Relaxed structures from a DFT study of interstitial Pt in CdS (P63mc)

They can include metastable forms and reference structures, such as a clean host or a free molecule. Learned potentials proposed many of the starting structures, and made any amorphous part.

A periodic cell (Cd24PtS24, charge +4), relaxed in r2SCAN+rVV10 with forces of up to 0.12 eV/Å left:
49
Lattice="8.2872 0 -6.7361 -4.1436 7.1769 -6.7361 4.1436 7.1769 6.7361" pbc="T T T"
Pt 4.15 7.179 -12.632
S 4.32 4.642 -7.537
S 1.856 8.281 -7.545
S 6.245 8.605 -7.54
Cd 5.778 12.797 -6.857
Cd 8.199 2.952 -6.848
Cd -1.537 5.784 -6.846
Cd 2.307 5.928 -6.787
Cd 6.13 6.217 -6.786
Cd 3.976 9.378 -6.786
Cd 4.231 2.27 -6.59
Cd -0.137 9.556 -6.587
Cd 8.346 9.704 -6.589
S 8.262 1.964 -4.484
S -2.417 6.229 -4.482
S 6.614 13.343 -4.49
S 6.117 5.978 -4.284
S 2.102 6.077 -4.287
S 4.212 9.492 -4.284
S 4.01 2.397 -4.087
S 8.368 9.454 -4.086
S 0.084 9.693 -4.086
Cd 0.276 4.693 -3.437
Cd 8.221 5.063 -3.436
Cd 3.912 11.762 -3.434
Cd 6.056 1.244 -3.285
Cd 4.102 4.807 -3.332
Cd 6.234 8.34 -3.322
Cd 2.118 8.399 -3.315
Cd -1.932 8.493 -3.281
Cd 8.332 11.799 -3.277
Cd 1.983 1.18 -3.214
Cd 10.433 8.29 -3.219
Cd 0.035 12.059 -3.221
S 7.954 4.551 -1.01
S -0.041 5.184 -1.012
S 4.502 11.783 -1.014
S 3.953 4.711 -0.816
S 6.371 8.246 -0.808
S 2.101 8.561 -0.802
S 1.804 1.091 -0.597
S 10.587 8.19 -0.601
S 0.045 12.25 -0.605
Cd 6.012 5.893 0.006
Cd 2.092 6.185 0.013
Cd 4.314 9.433 0.014
S 6.229 6.031 2.548
S 2.1 5.936 2.552
S 4.104 9.557 2.554

A periodic cell (Cd24PtS24, charge +2), relaxed in r2SCAN+rVV10 with forces of up to 0.13 eV/Å left:
49
Lattice="8.2872 0 -6.7361 -4.1436 7.1769 -6.7361 4.1436 7.1769 6.7361" pbc="T T T"
Pt 4.175 7.234 -12.623
Cd 6.233 8.533 -10.054
Cd 4.248 4.714 -10.03
S 2.018 8.284 -7.588
S 6.173 8.364 -7.553
S 4.237 4.547 -7.523
Cd 6.287 12.718 -6.955
Cd 2.244 5.91 -6.775
Cd -0.121 9.337 -6.753
Cd 4.059 9.538 -6.812
Cd 6.081 6.02 -6.663
Cd 4.271 2.169 -6.526
Cd 8.308 2.901 -6.5
S -2.366 6.247 -4.519
S 6.651 13.42 -4.43
S 2.115 6.064 -4.257
S 0.057 9.492 -4.26
S 4.241 9.646 -4.272
S 6.131 6.075 -4.148
S 8.425 9.513 -4.112
S 4.065 2.384 -4.021
S 8.329 2.728 -4.006
Cd 4.15 12.027 -3.557
Cd 0.078 4.902 -3.437
Cd 2.172 8.442 -3.376
Cd 6.276 1.38 -3.348
Cd 4.121 4.82 -3.285
Cd 6.262 8.472 -3.32
Cd 1.918 1.266 -3.241
Cd 8.257 5.116 -3.231
S 0.041 11.551 -1.039
S 4.34 11.942 -1.019
S -0.056 5.058 -0.924
S 2.219 8.368 -0.856
S 4.05 4.621 -0.756
S 6.33 8.326 -0.793
S 8.155 4.805 -0.724
S 1.741 1.063 -0.646
S 10.664 8.242 -0.548
Cd 2.119 12.756 -0.319
Cd 2.115 6.034 0.049
Cd 6.028 5.969 0.047
Cd 4.279 9.576 -0.038
Cd 0.068 9.281 0.1
S 4.1 9.72 2.509
S 2.115 6.087 2.594
S 6.2 6.088 2.584
Cd 4.138 4.711 3.183
Cd 2.224 8.412 3.593

A periodic cell (Cd24PtS24, charge +2, atomic moments summing to 1.5 μB), relaxed in r2SCAN+rVV10:
49
Lattice="8.2872 0 -6.7361 -4.1436 7.1769 -6.7361 4.1436 7.1769 6.7361" pbc="T T T"
Pt 4.154 7.182 -10.966
S 4.129 4.758 -7.458
S 2.052 8.384 -7.463
S 6.233 8.374 -7.46
Cd 2.055 5.978 -6.709
Cd 6.207 5.968 -6.71
Cd 4.144 9.568 -6.713
S 8.299 2.334 -4.273
S -2.113 6.021 -4.274
S 6.277 13.191 -4.275
S 4.096 2.438 -4.219
S 6.22 5.931 -4.189
S 2.046 6.03 -4.188
S 8.295 9.51 -4.217
S 0.074 9.607 -4.219
S 4.21 9.596 -4.191
Cd 4.11 4.824 -3.356
Cd 6.227 8.32 -3.359
Cd 2.139 8.413 -3.358
Cd 0.102 4.739 -3.305
Cd 8.31 4.884 -3.304
Cd 4.067 11.925 -3.31
Cd 6.003 1.313 -3.177
Cd -1.838 8.495 -3.17
Cd 8.294 11.722 -3.17
S 2.07 1.205 -0.881
S 10.338 8.36 -0.88
S 0.01 11.945 -0.883
S -0.027 4.79 -0.817
S 4.128 4.784 -0.837
S 8.277 4.758 -0.817
S 2.074 8.369 -0.839
S 6.209 8.357 -0.84
S 4.161 11.96 -0.82
Cd -0.019 2.37 -0.125
Cd 10.372 5.965 -0.127
Cd 2.066 13.166 -0.127
Cd 4.089 2.415 -0.007
Cd 2.065 5.984 -0.034
Cd 6.195 5.972 -0.034
Cd 8.28 9.503 -0.006
Cd 0.049 9.592 -0.003
Cd 4.147 9.55 -0.034
S 2.09 5.932 2.502
S 6.274 6.021 2.5
S 4.101 9.602 2.501
Cd 4.204 4.827 3.326
Cd 2.09 8.321 3.329
Cd 6.17 8.404 3.329

A periodic cell (Cd24PtS24), relaxed in r2SCAN+rVV10 with forces of up to 0.18 eV/Å left:
49
Lattice="8.2872 0 -6.7361 -4.1436 7.1769 -6.7361 4.1436 7.1769 6.7361" pbc="T T T"
Pt 4.765 7.561 -11.011
Cd 4.014 4.889 -10.05
Cd 2.019 8.234 -10.117
S 2.04 8.324 -7.593
S 4.105 4.776 -7.539
S 6.293 8.38 -7.37
Cd 4.102 9.514 -6.781
Cd 2.009 5.946 -6.744
Cd 6.198 5.917 -6.732
Cd 8.36 9.639 -6.609
S 8.007 2.488 -4.365
S -2.129 5.74 -4.386
S 4.146 2.371 -4.252
S 0.23 9.684 -4.291
S 6.05 13.059 -4.284
S 6.229 5.948 -4.201
S 2.079 5.963 -4.213
S 4.175 9.52 -4.245
S 8.266 9.63 -4.117
Cd 4.162 4.74 -3.41
Cd 0.008 4.817 -3.358
Cd 2.166 8.329 -3.36
Cd 6.24 8.337 -3.394
Cd 4.023 11.88 -3.402
Cd 8.318 4.792 -3.342
Cd -1.554 8.613 -3.038
S 2.076 1.205 -0.965
S -0.031 4.749 -0.858
S 4.107 4.773 -0.874
S 10.312 8.326 -0.907
S 6.185 8.356 -0.859
S -0.053 11.934 -0.918
S 4.099 11.944 -0.885
S 8.258 4.734 -0.841
S 2.04 8.36 -0.836
Cd -0.019 2.299 -0.112
Cd 4.117 2.372 -0.088
Cd 6.184 5.959 -0.061
Cd 10.342 5.961 -0.056
Cd 2.005 13.183 -0.142
Cd 2.032 5.953 -0.045
Cd 8.272 9.537 -0.041
Cd 4.12 9.564 -0.041
S 2.044 6.004 2.487
S 6.202 6.022 2.467
S 4.108 9.614 2.487
Cd 6.194 8.425 3.247
Cd 4.139 4.88 3.301
Cd 2.058 8.403 3.311

A periodic cell (Cd24PtS24, charge +1, atomic moments summing to 0.8 μB), relaxed in r2SCAN+rVV10 with forces of up to 0.15 eV/Å left:
49
Lattice="8.2872 0 -6.7361 -4.1436 7.1769 -6.7361 4.1436 7.1769 6.7361" pbc="T T T"
Pt 4.731 7.532 -10.933
Cd 1.984 8.255 -10.106
Cd 4.009 4.833 -10.039
S 2.037 8.333 -7.594
S 4.103 4.777 -7.538
S 6.277 8.386 -7.338
Cd 2.008 5.951 -6.752
Cd 4.085 9.528 -6.76
Cd 6.187 5.922 -6.729
S 8.11 2.456 -4.384
S -2.111 5.825 -4.399
S 4.173 2.397 -4.255
S 0.202 9.665 -4.293
S 6.086 13.08 -4.274
S 2.057 5.973 -4.22
S 6.21 5.966 -4.203
S 4.178 9.534 -4.235
S 8.305 9.632 -4.129
Cd 0.043 4.759 -3.359
Cd 4.137 4.768 -3.396
Cd 2.165 8.341 -3.362
Cd 6.246 8.36 -3.392
Cd 4.042 11.894 -3.398
Cd 8.286 4.843 -3.332
Cd -1.541 8.64 -2.974
S 2.06 1.197 -0.947
S -0.044 4.767 -0.864
S 4.103 4.77 -0.869
S 10.301 8.311 -0.904
S 6.192 8.356 -0.862
S -0.069 11.924 -0.926
S 4.106 11.935 -0.879
S 8.242 4.732 -0.842
S 2.042 8.357 -0.841
Cd -0.049 2.324 -0.19
Cd 2 13.15 -0.214
Cd 4.108 2.372 -0.091
Cd 10.321 5.94 -0.059
Cd 2.034 5.957 -0.056
Cd 6.175 5.963 -0.06
Cd 8.268 9.537 -0.053
Cd 4.124 9.551 -0.05
Cd 0.084 9.634 0.112
S 2.036 5.975 2.477
S 6.214 6.019 2.47
S 4.121 9.582 2.485
Cd 4.148 4.872 3.289
Cd 2.075 8.363 3.314
Cd 6.223 8.411 3.259

A periodic cell (Cd24PtS24, charge +3, atomic moments summing to 0.8 μB), relaxed in r2SCAN+rVV10 with forces of up to 0.11 eV/Å left:
49
Lattice="8.2872 0 -6.7361 -4.1436 7.1769 -6.7361 4.1436 7.1769 6.7361" pbc="T T T"
Pt 4.162 7.313 -12.57
S 4.259 4.62 -7.547
S 1.956 8.313 -7.543
S 6.21 8.486 -7.512
Cd 6.042 12.82 -6.923
Cd 2.266 5.944 -6.789
Cd 4.03 9.489 -6.755
Cd 6.084 6.117 -6.714
Cd -0.126 9.47 -6.667
Cd 4.249 2.26 -6.566
S -2.415 6.295 -4.48
S 6.637 13.435 -4.468
S 8.302 2.368 -4.261
S 2.135 6.056 -4.278
S 6.182 5.997 -4.21
S 4.266 9.528 -4.244
S 0.104 9.581 -4.171
S 4.031 2.408 -4.061
S 8.41 9.514 -4.106
Cd 0.258 4.739 -3.409
Cd 8.258 4.857 -3.436
Cd 3.962 11.814 -3.422
Cd 6.135 1.321 -3.284
Cd 4.146 4.826 -3.31
Cd 2.17 8.392 -3.333
Cd 6.314 8.365 -3.312
Cd -1.949 8.522 -3.253
Cd 8.35 11.875 -3.306
Cd 1.969 1.198 -3.237
Cd 10.443 8.332 -3.183
S -0.035 5.189 -0.974
S 4.402 11.873 -0.964
S 8.089 4.671 -0.921
S 4.032 4.686 -0.788
S 6.359 8.3 -0.793
S 2.17 8.465 -0.818
S 0.048 11.902 -0.842
S 1.794 1.116 -0.624
S 10.615 8.271 -0.573
Cd 2.323 12.876 -0.19
Cd -0.023 2.959 -0.039
Cd 6.082 5.929 -0.005
Cd 4.306 9.504 0.004
Cd 2.142 6.116 0.056
Cd 0.072 9.513 0.105
S 6.242 6.044 2.542
S 4.101 9.604 2.547
S 2.091 5.991 2.59
Cd 4.173 4.786 3.334

A periodic cell (Cd24PtS24, charge +1, atomic moments summing to 0.8 μB), relaxed in r2SCAN+rVV10:
49
Lattice="8.2872 0 -6.7361 -4.1436 7.1769 -6.7361 4.1436 7.1769 6.7361" pbc="T T T"
Cd 4.172 4.866 -10.037
Cd 2.154 8.439 -10.008
S 6.238 8.43 -7.57
S 4.157 4.822 -7.46
S 2.117 8.344 -7.486
Cd 6.332 6.031 -6.884
Cd 1.963 5.935 -6.827
Cd 8.256 2.345 -6.69
Cd 4.172 9.57 -6.694
Cd 0 9.401 -6.564
Cd 6.223 13.148 -6.642
S 4.173 2.172 -4.433
S 1.91 6.167 -4.285
S 6.457 6.155 -4.334
S 8.318 2.433 -4.173
S 4.155 9.63 -4.174
S 8.357 9.67 -4.158
S -2.028 6.013 -4.113
S 0.005 9.684 -4.111
S 6.239 13.213 -4.115
Cd 4.187 5.36 -4.04
Cd 0.033 4.738 -3.37
Cd -2.044 8.422 -3.358
Cd 6.262 8.502 -3.407
Cd 4.136 12.028 -3.369
Cd 8.345 4.791 -3.312
Cd 2.078 8.505 -3.308
Cd 2.044 1.253 -3.223
Pt 4.126 3.244 -2.472
S 0.034 4.698 -0.858
S 6.175 8.302 -0.886
S 10.381 8.319 -0.86
S 4.164 4.747 -0.793
S 8.323 4.774 -0.8
S 2.068 8.334 -0.797
S 4.074 11.892 -0.84
S -0.027 11.951 -0.794
S 2.041 1.1 -0.698
Cd 8.272 9.534 -0.327
Cd 2.037 5.938 -0.013
Cd 6.281 5.947 0.035
Cd 4.153 9.514 0.004
Cd 0.026 9.572 0.041
Cd 2.04 13.059 0.103
S 2.089 5.996 2.51
S 4.174 9.561 2.527
S 6.226 6.067 2.554
Cd 2.102 8.371 3.337
Cd 4.167 4.91 3.425

A periodic cell (Cd24PtS24, charge +1, atomic moments summing to 0.8 μB), relaxed in r2SCAN+rVV10 with forces of up to 0.11 eV/Å left:
49
Lattice="8.2872 0 -6.7361 -4.1436 7.1769 -6.7361 4.1436 7.1769 6.7361" pbc="T T T"
Cd 4.123 4.818 -10.113
S 2.025 8.238 -7.781
S 6.301 8.361 -7.675
S 4.103 4.784 -7.587
Cd 4.423 9.752 -6.933
Cd 8.233 2.439 -6.758
Cd 6.15 5.987 -6.781
Cd 2.036 5.921 -6.705
Cd 8.264 9.63 -6.698
Pt 2.126 9.103 -5.711
S 4.126 2.388 -4.251
S 6.185 6.017 -4.256
S 8.389 2.45 -4.22
S 2.037 5.852 -4.174
S -2.076 5.987 -4.208
S 0.182 9.64 -4.219
S 3.978 9.643 -4.214
S 8.198 9.594 -4.18
S 6.2 13.162 -4.234
Cd 6.27 1.247 -3.639
Cd -1.956 8.384 -3.485
Cd 2.039 1.244 -3.398
Cd 4.177 4.759 -3.417
Cd 8.276 4.862 -3.442
Cd 6.109 8.386 -3.422
Cd 10.285 8.387 -3.384
Cd 4.104 12.041 -3.371
Cd -0.062 4.729 -3.342
Cd 2.055 8.105 -3.097
S 1.97 1.165 -0.861
S 4.092 4.871 -0.892
S 8.282 4.924 -0.913
S 6.154 8.368 -0.894
S -0.038 4.822 -0.823
S 10.323 8.428 -0.849
S -0.028 11.987 -0.828
S 4.11 11.962 -0.849
S 2.05 8.39 -0.674
Cd 3.907 2.503 -0.168
Cd 8.213 9.563 -0.062
Cd 2.023 5.969 0.05
Cd 6.177 5.979 -0.008
Cd 10.363 6.051 -0.028
Cd 4.163 9.6 0.012
Cd 2.058 13.133 0.005
S 6.211 6.051 2.505
S 4.084 9.555 2.533
S 2.104 5.991 2.558
Cd 4.195 4.846 3.39

A periodic cell (Cd24PtS24), relaxed in r2SCAN+rVV10 with forces of up to 0.20 eV/Å left:
49
Lattice="8.2872 0 -6.7361 -4.1436 7.1769 -6.7361 4.1436 7.1769 6.7361" pbc="T T T"
Cd 4.132 4.864 -10.132
Cd 2.024 8.389 -9.961
S 4.093 4.707 -7.59
S 6.266 8.315 -7.474
S 2.004 8.255 -7.436
Cd 6.142 5.909 -6.81
Cd 2.034 5.857 -6.676
Cd -2.076 5.977 -6.661
Cd 4.126 9.437 -6.671
Cd -0.059 9.504 -6.702
Cd 6.222 13.101 -6.722
S 8.29 1.872 -4.425
S 6.048 6.162 -4.288
S 4.157 2.363 -4.224
S 2.119 5.968 -4.153
S 0.02 9.586 -4.183
S 4.121 9.624 -4.179
S 8.299 9.625 -4.183
S 6.169 13.17 -4.189
S -2.025 5.998 -4.138
Cd 8.316 5.422 -3.803
Cd 4.186 4.717 -3.366
Cd 0.035 4.807 -3.353
Cd 2.087 8.374 -3.401
Cd 4.115 12.01 -3.357
Cd -2.001 8.423 -3.253
Cd 6.203 8.51 -3.34
Cd 0.002 11.951 -3.324
Pt 8.296 3.168 -2.575
S 2.062 1.143 -0.88
S 4.143 4.697 -0.853
S 8.3 4.729 -0.862
S 10.345 8.313 -0.873
S 2.074 8.393 -0.869
S 0.005 4.795 -0.806
S 6.207 8.311 -0.824
S 0.017 11.946 -0.807
S 4.097 11.927 -0.822
Cd -0.011 2.387 -0.147
Cd 2.127 5.999 -0.13
Cd 6.207 5.887 -0.047
Cd 4.15 9.538 -0.011
Cd 8.294 9.495 -0.017
Cd 0.021 9.559 0.028
S 2.279 6.173 2.398
S 6.192 5.967 2.493
S 4.216 9.62 2.521
Cd 6.239 8.34 3.326
Cd 2.125 8.513 3.355

A periodic cell (Cd24PtS24, charge +1, atomic moments summing to 0.8 μB), relaxed in r2SCAN+rVV10 with forces of up to 0.10 eV/Å left:
49
Lattice="8.2872 0 -6.7361 -4.1436 7.1769 -6.7361 4.1436 7.1769 6.7361" pbc="T T T"
Cd 4.201 4.851 -10.171
Cd 6.137 8.373 -10.165
S 2.009 8.377 -7.652
S 4.117 4.787 -7.647
S 6.171 8.393 -7.638
Cd 6.197 5.991 -6.897
Cd 2.064 5.998 -6.83
Cd -0.041 9.519 -6.75
Cd 4.076 9.509 -6.78
Cd 8.2 9.588 -6.765
Cd 4.165 2.442 -6.745
S 6.358 5.858 -4.35
S 8.232 2.4 -4.268
S -1.996 5.997 -4.256
S 2.118 6.183 -4.284
Pt 4.464 7.055 -4.273
S 4.109 2.36 -4.226
S 3.989 9.467 -4.239
S 8.339 9.632 -4.239
S -0.144 9.658 -4.236
S 6.213 13.125 -4.237
Cd 6.195 1.171 -3.436
Cd 0.061 4.811 -3.408
Cd 4.172 11.946 -3.362
Cd 8.428 4.696 -3.277
Cd 4.041 4.602 -3.221
Cd 1.819 8.529 -3.228
Cd 6.409 8.542 -3.194
S 2.039 1.177 -0.872
S 0.014 4.792 -0.901
S 4.14 11.93 -0.85
S -0.019 11.97 -0.851
S 4.1 4.768 -0.751
S 8.272 4.755 -0.79
S 2.016 8.386 -0.757
S 10.335 8.381 -0.846
S 6.222 8.379 -0.733
Cd -0.014 2.404 -0.069
Cd 2.064 13.144 -0.054
Cd 2.022 5.983 0.022
Cd 6.199 5.956 -0.015
Cd 10.348 5.991 -0.034
Cd 4.111 9.559 -0.001
S 6.236 5.918 2.52
S 2.045 6.053 2.547
S 4.193 9.605 2.525
Cd 6.203 8.301 3.339
Cd 4.114 4.851 3.358
Cd 2.114 8.442 3.367

A periodic cell (Cd24PtS24, charge +1, atomic moments summing to 0.8 μB), relaxed in r2SCAN+rVV10 with forces of up to 0.14 eV/Å left:
49
Lattice="8.2872 0 -6.7361 -4.1436 7.1769 -6.7361 4.1436 7.1769 6.7361" pbc="T T T"
Cd 2.075 8.302 -10.155
Cd 6.124 8.371 -10.158
S 4.149 4.737 -7.633
S 2.043 8.319 -7.628
S 6.204 8.335 -7.634
Cd 4.117 9.529 -6.892
Cd 2.099 5.935 -6.808
Cd 6.181 5.957 -6.8
Cd -0.015 9.483 -6.782
Cd 8.188 9.569 -6.706
S 8.226 2.396 -4.257
S 2.199 5.864 -4.269
S 6.118 5.941 -4.253
S -0.115 9.61 -4.251
S 4.247 9.708 -4.339
S 6.228 13.104 -4.261
S 4.143 2.29 -4.227
S -2.036 5.988 -4.238
Pt 3.95 7.492 -4.237
S 8.309 9.568 -4.192
Cd 8.271 4.765 -3.409
Cd 8.321 11.972 -3.418
Cd -0.01 4.808 -3.334
Cd 4.144 12.097 -3.295
Cd 4.173 4.572 -3.242
Cd 6.386 8.345 -3.233
Cd 1.734 8.461 -3.155
S 2.044 1.16 -0.867
S 8.247 4.771 -0.894
S 10.347 8.343 -0.869
S 4.13 4.733 -0.762
S -0.006 4.773 -0.828
S 6.218 8.341 -0.752
S -0.026 11.931 -0.84
S 4.129 11.937 -0.808
S 2.01 8.368 -0.704
Cd -0.018 2.357 -0.053
Cd 10.319 5.953 -0.064
Cd 2.06 5.941 0.01
Cd 6.21 5.933 0.014
Cd 4.135 9.547 -0.015
Cd 8.312 9.557 -0.012
Cd 2.038 13.132 -0.033
S 6.181 5.941 2.542
S 2.025 6.007 2.535
S 4.172 9.622 2.522
Cd 6.187 8.343 3.338
Cd 2.121 8.401 3.342
Cd 4.083 4.811 3.374

A periodic cell (Cd24PtS24), relaxed in r2SCAN+rVV10 with forces of up to 0.19 eV/Å left:
49
Lattice="8.2872 0 -6.7361 -4.1436 7.1769 -6.7361 4.1436 7.1769 6.7361" pbc="T T T"
Cd 4.228 4.81 -10.071
S 6.64 8.168 -7.794
S 1.788 8.279 -7.725
S 4.132 4.784 -7.55
Cd 3.584 9.848 -7.257
Cd 8.243 2.398 -6.732
Cd 2.089 5.977 -6.695
Cd 6.249 13.061 -6.735
Cd 6.136 5.994 -6.633
Cd 8.319 9.619 -6.588
Pt 5.527 8.823 -5.938
S 4.125 2.418 -4.232
S 8.271 2.41 -4.179
S -2.022 5.979 -4.24
S 2.086 5.969 -4.175
S 4.22 9.535 -4.171
S 0.074 9.559 -4.248
S 6.287 13.115 -4.222
S 6.245 5.932 -4.116
S 8.433 9.573 -4.071
Cd 6.167 1.162 -3.521
Cd 8.389 4.835 -3.466
Cd -2.057 8.404 -3.528
Cd 2.097 1.191 -3.371
Cd 2.134 8.348 -3.353
Cd 0.07 11.924 -3.387
Cd 4.225 11.929 -3.396
Cd 0.013 4.809 -3.291
Cd 4.156 4.778 -3.338
Cd 6.354 8.336 -3.291
S 8.213 5.021 -0.939
S 0.028 11.939 -0.856
S 4.167 11.986 -0.858
S 1.989 1.175 -0.841
S -0.036 4.782 -0.768
S 4.102 4.809 -0.814
S 10.352 8.316 -0.775
S 2.099 8.429 -0.817
S 6.195 8.424 -0.794
Cd 4.002 2.422 -0.016
Cd 2.023 6.041 -0.027
Cd 6.117 6.063 0.04
Cd 4.136 9.628 0.022
Cd 8.296 9.566 -0.027
Cd 2.085 13.136 -0.032
S 2.177 5.998 2.514
S 6.279 5.971 2.554
S 4.199 9.609 2.558
Cd 2.206 8.354 3.44

A periodic cell (Cd24PtS24), relaxed in r2SCAN+rVV10 with forces of up to 0.19 eV/Å left:
49
Lattice="8.2872 0 -6.7361 -4.1436 7.1769 -6.7361 4.1436 7.1769 6.7361" pbc="T T T"
Cd 2.134 8.366 -10.091
Cd 4.672 5.084 -9.711
S 2.042 8.345 -7.582
S 6.162 8.374 -7.641
S 4.23 4.83 -7.321
Cd 8.261 2.396 -6.767
Cd 2.03 5.96 -6.758
Cd 4.116 9.563 -6.776
Cd 8.198 9.656 -6.845
Cd 6.316 6.092 -6.572
S 8.257 9.2 -4.384
S -1.846 6.131 -4.27
S 4.007 9.529 -4.264
S 0.018 9.623 -4.266
Pt 6.978 11.085 -4.301
S 6.032 13.186 -4.32
S 4.188 2.349 -4.199
S 8.276 2.441 -4.236
S 2.116 5.959 -4.224
S 6.192 6.048 -4.085
Cd 4.17 4.738 -3.397
Cd 8.285 4.843 -3.4
Cd 1.997 8.325 -3.386
Cd -2.053 8.507 -3.421
Cd 4.09 11.888 -3.378
Cd 0.094 4.788 -3.341
Cd 6.085 8.487 -3.285
S 0 12.014 -0.964
S 2.04 1.207 -0.866
S 4.106 4.791 -0.857
S 8.243 4.761 -0.882
S 2.016 8.403 -0.87
S 4.115 11.951 -0.85
S -0.027 4.805 -0.818
S 6.174 8.396 -0.778
S 10.344 8.364 -0.843
Cd 4.114 2.396 -0.058
Cd 10.333 5.921 -0.088
Cd 2.037 13.161 -0.063
Cd 2.054 6.024 -0.033
Cd 6.19 5.971 -0.045
Cd 8.28 9.532 0.001
Cd 4.075 9.571 -0.003
S 2.055 6.031 2.497
S 6.22 5.997 2.482
S 4.176 9.598 2.532
Cd 4.139 4.842 3.248
Cd 6.243 8.362 3.334
Cd 2.139 8.411 3.388

A periodic cell (Cd48PtS48, charge +4), relaxed in r2SCAN+rVV10:
97
Lattice="0 0 13.4722 12.4308 7.1769 0 0 14.3539 0" pbc="T T T"
Cd 4.013 2.339 0.042
Cd 8.389 9.514 0.049
Cd 12.414 16.885 0.044
Pt 12.413 7.188 0.827
S 10.712 6.208 2.223
S 12.41 9.149 2.22
S 1.672 13.392 2.225
S 4.164 2.419 2.546
S 2.118 5.995 2.489
S 6.226 6.013 2.481
S 4.122 9.556 2.48
S 10.344 13.145 2.479
S 6.234 13.197 2.485
S 8.309 16.718 2.487
S 12.426 16.72 2.549
S 8.244 9.602 2.551
Cd 4.169 4.809 3.391
Cd 2.078 8.379 3.401
Cd 6.191 8.373 3.393
Cd 8.286 11.991 3.4
Cd 10.355 15.525 3.394
Cd 6.221 15.562 3.396
Cd 2.167 1.283 3.484
Cd 0.017 5.151 3.469
Cd 10.227 8.45 3.491
Cd 4.5 11.768 3.502
Cd 8.001 18.963 3.465
Cd 12.415 19.018 3.487
S 0.005 4.754 5.902
S 4.15 4.766 5.898
S 8.322 4.807 5.903
S 2.043 8.397 5.907
S 6.231 8.395 5.901
S 8.285 11.944 5.908
S 4.122 11.982 5.928
S 6.187 15.575 5.903
S 10.384 15.563 5.902
S 2.061 1.204 5.955
S 10.354 8.381 5.96
S 12.426 19.154 5.957
Cd 2.098 5.999 6.698
Cd 6.201 6 6.703
Cd 4.138 9.543 6.724
Cd 6.244 13.189 6.724
Cd 10.344 13.169 6.71
Cd 8.289 16.725 6.702
Cd 4.14 2.404 6.81
Cd 10.373 6.001 6.805
Cd 8.274 9.58 6.811
Cd 12.423 9.556 6.804
Cd 2.056 13.175 6.792
Cd 12.425 16.755 6.812
S 2.11 6.044 9.22
S 6.162 5.986 9.223
S 4.173 9.523 9.241
S 6.276 13.164 9.242
S 10.342 13.214 9.231
S 8.252 16.699 9.224
S 0.002 2.429 9.344
S 4.08 2.365 9.349
S 10.331 5.979 9.344
S 8.344 9.543 9.35
S 2.095 13.148 9.334
S -0.001 9.652 9.351
Cd 8.206 4.74 9.919
Cd 0.017 4.889 9.921
Cd 4.222 11.921 9.927
Cd 4.121 4.783 10.077
Cd 2.073 8.409 10.085
Cd 6.239 8.355 10.084
Cd 10.408 8.358 10.146
Cd 8.327 11.96 10.079
Cd 6.187 15.539 10.088
Cd 10.353 15.591 10.072
Cd 2.02 1.165 10.15
Cd 12.427 19.212 10.152
S 7.968 4.607 12.471
S 0.003 5.154 12.475
S 4.443 11.796 12.48
S 3.974 4.709 12.619
S 6.364 8.281 12.625
S 2.067 8.57 12.625
S 8.44 11.882 12.622
S 6.049 15.468 12.628
S 10.344 15.734 12.616
S 1.8 1.052 12.808
S 10.608 8.232 12.808
S 12.419 19.449 12.809
Cd 9.895 5.736 13.298
Cd 12.426 10.093 13.291
Cd 2.508 12.893 13.329
Cd 6.025 5.913 13.424
Cd 2.102 6.192 13.432
Cd 4.291 9.454 13.418
Cd 6.392 13.099 13.423
Cd 10.325 13.353 13.417
Cd 8.13 16.628 13.429

A periodic cell (Cd48PtS48, charge +2), relaxed in r2SCAN+rVV10:
97
Lattice="0 0 13.4722 12.4308 7.1769 0 0 14.3539 0" pbc="T T T"
Cd 8.394 9.369 0.027
Cd 3.993 16.544 0.063
Cd 12.4 10.015 0.254
Pt 12.4 7.235 0.801
S 10.68 6.286 2.216
S 1.665 13.463 2.221
S 4.123 9.675 2.448
S 2.103 6.056 2.499
S 6.193 6.102 2.49
S 8.281 9.619 2.533
S 10.331 13.226 2.5
S 6.238 13.278 2.501
S 12.4 16.79 2.482
S 8.27 16.863 2.457
S 4.122 2.447 2.559
S 12.417 9.893 2.753
Cd 8.181 4.852 3.316
Cd 2.067 8.444 3.277
Cd 4.277 11.996 3.326
Cd 10.306 15.612 3.292
Cd 2.028 1.367 3.436
Cd 4.146 4.855 3.373
Cd 6.185 8.492 3.378
Cd 10.369 8.553 3.435
Cd 8.291 12.015 3.362
Cd 6.218 15.669 3.395
Cd 12.386 19.126 3.419
Cd 0.006 5.105 3.539
S 8.326 4.871 5.816
S 2.105 8.396 5.806
S 4.067 12.051 5.817
S 10.287 15.556 5.814
S 2.032 1.217 5.936
S 4.144 4.758 5.896
S 6.216 8.429 5.899
S 10.381 8.413 5.937
S 8.253 11.936 5.889
S 6.185 15.594 5.912
S 12.398 19.117 5.92
S 12.429 12.087 6.035
Cd 12.406 16.655 6.598
Cd 0.005 2.488 6.747
Cd 6.196 6.017 6.658
Cd 4.125 9.644 6.663
Cd 6.197 13.175 6.672
Cd 10.269 13.201 6.746
Cd 8.273 16.815 6.663
Cd 4.107 2.384 6.804
Cd 10.371 6.04 6.761
Cd 2.148 6.056 6.753
Cd 8.299 9.569 6.805
Cd 2 13.193 6.763
S 12.415 16.55 9.126
S 6.153 5.93 9.198
S 4.151 9.537 9.199
S 6.244 13.102 9.21
S 8.242 16.708 9.198
S 2.113 5.949 9.272
S 8.361 9.46 9.345
S 12.43 9.569 9.291
S 2.058 13.105 9.296
S 10.295 13.122 9.268
S 4.045 16.632 9.347
S 10.348 20.282 9.292
Cd 12.42 18.938 9.835
Cd 8.214 4.742 9.979
Cd 6.207 8.318 10.026
Cd 4.185 11.916 10.015
Cd 12.418 11.991 9.994
Cd 6.191 15.489 10.043
Cd 4.135 4.691 10.1
Cd 2.092 8.345 10.072
Cd 8.269 11.875 10.104
Cd 10.302 15.519 10.058
Cd 10.463 8.295 10.171
Cd 1.956 15.467 10.202
S 12.404 18.745 12.367
S 12.423 12.131 12.546
S 8.142 19.037 12.532
S 4.099 4.584 12.642
S 2.144 8.322 12.604
S 6.305 8.269 12.578
S 8.306 11.773 12.644
S 4.249 11.872 12.561
S 6.08 15.449 12.592
S 10.232 15.493 12.594
S 1.751 1.023 12.829
S 10.641 8.21 12.805
Cd 10.337 19.927 13.139
Cd 2.039 12.733 13.158
Cd 2.148 5.948 13.442
Cd 6.111 5.9 13.432
Cd 4.25 9.479 13.386
Cd 6.3 13.086 13.444
Cd 10.271 13.128 13.444
Cd 12.398 16.462 13.44
Cd 8.14 16.659 13.398
